DFT results

DFT-PBEsol run on orthorhombic CoCu5Pd3 (Imm2), at a pressure of 20 GPa finished: magnetization M = 0.22 μB/atom
r²SCAN+rVV10 run on tetragonal Nb4ZrFe5 (P4/mmm), at a pressure of 6 GPa finished: magnetization M = 0.46 μB/atom
DFT-r2SCAN run on cubic Ru2FeAl (Fm-3m), (110) plane strained biaxially by -1.6% (remark: not the ground state) finished: magnetization M = 0.80 μB/atom
DFT-PBEsol run on tetragonal MoCo4Cu (I422) finished: magnetization M = 0.41 μB/atom
DFT-r2SCAN run on Cr8Co (I4/mmm), -1.2% uniaxial strain along [100] finished: magnetization M = 0.36 μB/atom
TASK run on Ba3HfMn2O9 (P-3m1), +3% shear strain between [0001] and [11-20] finished: magnetization M = 0.00 μB/atom
rVV10 run on rhombohedral MnS2 (R-3m) finished: magnetization M = 0.99 μB/atom
DFT-HSE06 run on tetragonal MnIr3 (I4/mmm), up-up-down magnetic order finished: magnetization M = 0.33 μB/atom
DFT-PBEsol run on cubic TiFe4In (F-43m) (remark: doubtful) finished: magnetization M = 0.99 μB/atom
DFT-r2SCAN run on trigonal WTi2S6 (P-31m) finished: magnetization M = 0.22 μB/atom
DFT-PBEsol run on cubic RbMnC3N3 (Fm-3m) finished: magnetization M = 0.12 μB/atom
rVV10 run on V2SnPt2S10 (Cm) finished: magnetization M = 0.14 μB/atom
DFT-r2SCAN run on Hf2TiVO8 (Pmm2), +1.6% uniaxial strain along [010] finished: magnetization M = 0.08 μB/atom
r²SCAN+SOC run on antiperovskite Fe3CuN finished: magnetization M = 1.60 μB/atom
DFT-PBEsol run on orthorhombic Mn2CuAu3 (Cmmm), shear strain of +1.2% between the [001] and [100] directions finished: magnetization M = 0.00 μB/atom
DFT-r2SCAN run on Ba3Ta2CrO9 (P-3m1) finished: magnetization M = 0.13 μB/atom
DFT-PBEsol run on tetragonal Fe3Rh2 (P4/mmm) finished: magnetization M = 2.18 μB/atom; vs experiment: Fe0.6Rh0.4 (alloy): saturation moment per atom 2.26 μB (0 K)
DFT-r2SCAN run on monoclinic RuInO4 (P2_1/c), (001) plane strained biaxially by +1.5% finished: magnetization M = 0.49 μB/atom
DFT (LDA) run on cubic Ba2FePbO6 (Fm-3m), at a pressure of 12 GPa (remark: not the ground state) finished: magnetization M = 0.34 μB/atom
vdW-DF-cx run on monoclinic Ba2MnB2O6 (C2/m), AFM, alternating (010) planes finished: magnetization M = 0.00 μB/atom
r²SCAN+rVV10 run on monoclinic Li4Co7O16 (P2_1) finished: magnetization M = 0.41 μB/atom
DFT-r2SCAN run on Fe2AlB2 (Cmmm), +3.6% uniaxial strain along [100], other dimensions held finished: magnetization M = 0.60 μB/atom; vs experiment: unstrained Fe2AlB2 (orthorhombic Fe2AlB2 type, Cmmm): saturation moment per atom 0.5 μB (powder, SQUID magnetometry)
PBEsol+SOC run on orthorhombic UFeS3 (Cmcm) finished: magnetization M = 0.35 μB/atom
DFT-HSE06 run on cubic MoO2 (Pa-3), shear strain of +2.4% between the [001] and [110] directions finished: magnetization M = 0.67 μB/atom
DFT-r2SCAN run on orthorhombic ordered MnAl1.5Ga1.5 (Cmm2) finished: magnetization M = 0.52 μB/atom
DFT-PBEsol run on monoclinic EuI3O9 (P2_1/c) finished: magnetization M = 0.46 μB/atom
DFT-r2SCAN run on hexagonal Rb2UF6 (P-62m) finished: magnetization M = 0.22 μB/atom
r²SCAN+D3(BJ) run on Hf6ZrTiP2 (P4/mmm) finished: magnetization M = 0.19 μB/atom
vdW-DF2 run on rhombohedral Sc4IrCoPt2 (R-3m), fixed Sc4IrCoNi2 cell finished: magnetization M = 0.06 μB/atom
DFT-HSE06 run on monoclinic Mo4Rh8Co3Ir (Cm) finished: magnetization M = 0.36 μB/atom
DFT-PBEsol run on tetragonal Fe7Co3PdNi3 (P4mm), shear strain of +1.8% between the [001] and [100] directions finished: magnetization M = 1.82 μB/atom
DFT-PBEsol run on tetragonal FeAu9Cu2 (P4/mmm) finished: magnetization M = 0.26 μB/atom